- ordered Ga0.5Al0.5As (R3m), in the GaAlP2 lattice: HSE06@PBE computed smallest direct gap 2.192 eV
- MgCoVO4 (Pnma): PBE+U lattice constant a 9.419 Å, lattice constant b 2.938 Å, lattice constant c 10.29 Å
- Au2AlGaSSe3 (P3m1), in the In2AlGaSSe3 lattice: DFT (LDA) density of states within about 0.2 eV of the Fermi level 0.638 states/eV per atom
- RbZn2BO3H2 (R32): DFT-r2SCAN electron effective mass 0.69 m_e
- HfIr3Rh3As4 (Amm2), +2% (100) biaxial strain, out-of-plane dimension fixed: DFT-PBE density of states within about 0.4 eV of the Fermi level 0.534 states/eV per atom, energy relative to the unstrained cell 14.11 meV/atom, mean in-plane stress, positive in tension 6.819 GPa
- Hf2TiN3 (Immm), (001) biaxial strain, ε = +1.6%: DFT-PBE computed band gap 0.00 eV
- Y4As2Te3 (P-6m2): DFT-r2SCAN (remark: without LO-TO splitting) highest zone-center phonon 220 cm-1
- V2AuAl4 (Cmcm): DFT-PBE formation energy -0.17 eV/atom
- molybdenum diselenide, sheet, +2% in-plane uniaxial strain perpendicular to the shortest lattice vector: DFT-PBEsol electron affinity 3.91 eV
- bismuth tellurochloride (P63mc): DFT (LDA) volume 31.1 Å³/atom
- Ga2AlPAs2 (Imm2), (001) biaxial strain, ε = +1%: HSE06@PBE computed band gap 1.74 eV
- BeCdZnTe3 (P3m1): SevenNet-0+D3(BJ) (machine-learned potential) volume 27.9 Å³/atom
- Dy2IrNi (Fm-3m): DFT-r2SCAN density of states within about 0.2 eV of the Fermi level 3.448 states/eV per atom, mean Fermi velocity 1.014 10⁵ m/s, spin polarisation near the Fermi level -86.61 %, largest spin moment on one atom 4.771 μB
- KMgSb (P4/nmm): DFT-PBEsol (remark: doubtful) hole mass (harmonic mean over directions) 0.510 m_e
- nickel(II) sulfide (Fm-3m): DFT-PBEsol density of states within about 0.4 eV of the Fermi level 0.681 states/eV per atom, shear modulus (Hill average) 54.56 GPa, Young's modulus (Hill average) 146.7 GPa, Poisson's ratio (Hill average) 0.345, longitudinal speed of sound in a polycrystal 6.208 km/s, transverse speed of sound in a polycrystal 3.021 km/s
- MgZnS2 (P4/mmm): DFT-HSE06 computed band gap 0.78 eV
- RhPt2Te6 (C2/m): DFT-r2SCAN density of states within about 0.2 eV of the Fermi level 0.215 states/eV per atom
- Nb6Co7 μ phase: DFT-PBEsol density of states within about 0.4 eV of the Fermi level 1.264 states/eV per atom, spin polarisation near the Fermi level -2.26 %, largest spin moment on one atom 0.603 μB
- ScGaAlN3 (I4mm), -3% (001) biaxial strain, out-of-plane dimension fixed: revPBE hole mass (harmonic mean over directions) 0.313 m_e, energy relative to the unstrained cell 31.00 meV/atom, mean in-plane stress, positive in tension -17.04 GPa
- Sr2ZnTeO6 (C2/m), (001) biaxial strain, ε = +1.5%: DFT-PBEsol (remark: doubtful) hole mass (harmonic mean over directions) 1.797 m_e
- BaSrHf2Ag4Bi4 (R3m): DFT-PBEsol density 9.159 g/cm³, mean distance to the nearest neighbour 2.901 Å, lattice constant a 4.660 Å, lattice constant c 53.50 Å, mean distance from the Ag site to its first shell of neighbours 2.898 Å
- zinc indium sulfide (I-4): HSE06@PBE computed smallest direct gap 2.558 eV [measured: ZnIn2S4 (hexagonal, P63mc): band gap = 2.4 eV (powder, UV-vis diffuse reflectance)]
- Ti4ZnSiC2 (P-6m2): PET-OMat-S (machine-learned potential) formation energy -0.71 eV/atom
- GaAlNAs (P3m1), -0.8% biaxial strain in the (0001) plane: RPBE computed band gap 0.00 eV
- LuScSi2O7 (C2), +0.8% biaxial strain in the (010) plane: DFT-PBE energy relative to the unstrained cell 1.259 meV/atom, mean in-plane stress, positive in tension 2.063 GPa
- TiNbN2 (P4/mmm), (001) biaxial strain, ε = -0.8%: r2SCAN+rVV10 density of states within about 0.2 eV of the Fermi level 0.439 states/eV per atom, mean Fermi velocity 8.127 10⁵ m/s
- Cd2AsI (P3m1), shear strain of +4.5% between the [0001] and [1-100] directions: revPBE+D3 (remark: without LO-TO splitting) highest zone-center phonon 217 cm-1
- TiSSe, sheet: GFN1-xTB (tight binding) mean in-plane Young's modulus of the sheet 39.50 N/m
- WTiS2Te2, sheet: DFT (LDA) (remark: doubtful) work function 5.01 eV
- HfSeTe, sheet, under an in-plane biaxial strain of +4.8%: RPBE energy relative to the unstrained cell 43.23 meV/atom, mean in-plane stress, positive in tension 2.910 N/m
- La5YO9 (P3m1): SevenNet-0 (machine-learned potential) formation energy -3.47 eV/atom
- GeSi2N4 (Pm), (001) biaxial strain, ε = +2%: DFT-PBE volume 11.7 Å³/atom